* rock salt lithium iodide: BLYP (remark: negative for an imaginary frequency, though too near zero to be told from a real one; without LO-TO splitting) top zone-centre optical mode -29 cm-1; vs expt.: LiI (Fm-3m): highest zone-centre phonon = 144 cm⁻¹ (film, far-infrared transmission)